Computed values

According to ωB97X, Ag3AuSe2 (R-3c) (on the lattice of Na3AuSe2) has a computed bandgap of 5.51 eV. As measured, unstrained Ag3AuSe2 (I4132) has a band gap of 0.9 eV (powder, diffuse reflectance). At the DFT-HSE06 level, TaZrCN (R3m) shows a computed bandgap of 0.00 eV. According to DFT (LDA), Mg2ZrN2 (No. 164) (ε = -3% along [0001], all other strain components zero) has a computed bandgap of 0.00 eV. At the DD-PBE0 level, SrMg2S3 (No. 164) shows a computed bandgap of 3.76 eV. At the DFT (LDA) level, LiCdSeCl (No. 160) (at the lattice parameters of LiMgSeCl) shows a computed bandgap of 1.39 eV. According to ωB97X, LiScSn2O6 (No. 146) (+2.4% strain applied along the [0001] axis) has a computed bandgap of 9.06 eV. According to HISS, B2AsN (P-4m2) (+1.5% biaxial strain in the (001) plane) has a computed bandgap of 1.26 eV. According to DD-r²SCANH, CdSe (cadmium selenide) (No. 136) has a computed bandgap of 2.11 eV. Experiment gives CdSe (P63mc) a band gap of 1.74 eV (300 K). At the HSE06+D3(BJ) level, C2ZnN2S2 (No. 14) shows a computed bandgap of 3.91 eV. At the r²SCAN+D3(BJ) level, NaLi5O6 (No. 8) shows a computed bandgap of 3.34 eV. At the RS-DDH+SOC level, MgCN2 (R-3m) shows a computed bandgap of 6.38 eV. At the DFT-HSE06 level, CaGe2P2 (No. 12) shows a computed bandgap of 0.00 eV. At the DFT-HSE06 level, Y2O3 (yttrium oxide) (No. 60) (at 15 GPa) shows a computed bandgap of 6.11 eV. As measured, Y2O3 (Ia-3) at ambient pressure has a band gap of 5.6 eV (approximate). At the PBEsol+SOC level, Y2FeZnO6 (No. 148) (at the lattice parameters of La2FeZnO6) shows a computed bandgap of 0.00 eV. At the r²SCAN+SOC level, Pb4SiGe3 (P3m1) (-1.5% biaxial strain in the (10-10) plane) shows a computed bandgap of 0.00 eV. At the DFT-PBEsol level, Cs2MgPbSeS3 (No. 8) shows a computed bandgap of 1.30 eV.